According to MACE-MPA-0 (machine-learned potential), the (110) surface of HfVO4 (I41md) (9.5 Å film) has a surface energy σ of 0.74 J m⁻². At the DFT-PBEsol level, the (110) facet of Mn<sub>2</sub>CoNi (P4/mmm) (4.0 Å slab) shows a net spin moment of 2.17 μB/atom. According to MACE-MPA-0 (machine-learned potential), InScGaN<sub>3</sub> (Cm) has a Debye temperature from elastic wave velocities of 425.6 K. According to DFT-PBEsol, ScYN<sub>2</sub> (P4/mmm) has a ΔE<sub>f</sub> of -1.90 eV per atom. According to hybrid DFT (HSE06), ordered Sb<sub>2</sub>Se<sub>1.5</sub>S<sub>1.5</sub> (C2/m) (remark: doubtful: the step to a band edge, which was taken from another method's bands, may not hold here) has a calculated band gap E<sub>g</sub> of 0.00 eV. Experiment gives Sb2Se1.5S1.5 (alloy, Pnma) a band gap of 1.33 eV (nanostructure, optical absorption). At the DFT-PBE level, Ti<sub>4</sub>FeCo<sub>5</sub>Ga<sub>2</sub> (Amm2) shows a cell volume per atom of 13.0 Å^3/atom. According to DFT-PBEsol, the I<sub>Te</sub> defect in a sheet of BiSbSe<sub>2</sub>Te (14.3% I doping) (remark: doubtful) has a cell spin magnetic moment of 0.129 μ_B and a maximum spin magnetic moment on a single atom of 0.004 μ_B. According to DFT-PBE, the neutral Ta<sub>Mo</sub> defect (site 2 of 2) in TaWMo<sub>2</sub>Se<sub>8</sub> (Pmm2) (24-atom supercell, elemental reference states) (remark: doubtful: it includes the strain energy of another functional's geometry) has a formation energy of -0.23 eV. At the rVV10 level, a two-dimensional crystal of FePTe<sub>3</sub> (C2/m) (2 ML) (remark: doubtful) shows a work function of 4.82 eV. At the DFT-PBEsol level, LuReNiAl (F-43m) shows an electronic density of states near the Fermi level (within about 0.4 eV) of 0.788 states/eV per atom. According to DFT-PBEsol, a thin film exposing the (0001) face of ThCd<sub>3</sub> (≈10 Å thick, Cd → Ag substitution at the outermost Cd sites) (remark: doubtful) has an electronic density of states near the Fermi level (within about 0.2 eV) of 0.884 states/eV per atom. At the revPBE level, a two-dimensional crystal of CrI<sub>2</sub>Cl shows an ionization potential (IP) of 5.87 eV.